Task: estimate the DFT-PBEsol result for anticotunnite Li2O (under uniaxial strain of +0.8% in the [100] direction).
Answer: theoretical band gap 5.7 eV
When unstrained Li2O (Fm-3m) is measured, the optical gap is 6.6 eV (optical absorption).

Q: What does DFT-PBEsol give for MoAu2 [C2/c]?
A: The theoretical band gap is 0.0 eV.

Task: estimate the DFT-HSE06 result for KIrSe2 [R-3m].
Answer: theoretical band gap 2.0 eV

Task: estimate the DFT-PBEsol result for the thallium iron sulfide TlFeS2 [C2/m, no. 12] (remark: not the ground state; doubtful).
Answer: theoretical band gap 0.0 eV

Task: estimate the SCAN result for Au3VS2Te2 [Cmm2].
Answer: theoretical band gap 0.5 eV

Q: What does DFT-HSE06 give for coesite (SiO2) [C2/c, no. 15] ((010) in-plane biaxial strain of -0.5%)?
A: The theoretical band gap is 7.7 eV.
Experimentally, unstrained SiO2 (amorphous, fused silica) has a band gap of 8.9 eV.

Q: What does DFT-HSE06 give for the calcium bismuth tin oxide CaBi2SnO6 [R3, no. 146] (ε = +1% along [11-20], all other strain components zero)?
A: The theoretical band gap is 4.3 eV.

Q: What does evGW0@r²SCAN give for the strontium bismuth oxide SrBi2O4 [R-3m, no. 166] (under uniaxial strain of +3% in the [11-20] direction)?
A: The theoretical band gap is 3.2 eV.

Task: estimate the LAK result for GeSi5 [I-4m2, no. 119].
Answer: theoretical band gap 1.1 eV

Task: estimate the DFT-r2SCAN result for intermetallic Au2CuSn [R3m, no. 160] (-1.5% equibiaxial strain in (10-10), other strain components zero).
Answer: theoretical band gap 0.0 eV

Q: What does PBEsol+DMFT give for TaMnIrRh [Pmmm]?
A: The theoretical band gap is 0.0 eV.

Task: estimate the r²SCAN+rVV10 result for intermetallic Y2RuNiZn [Imm2, no. 44].
Answer: theoretical band gap 0.0 eV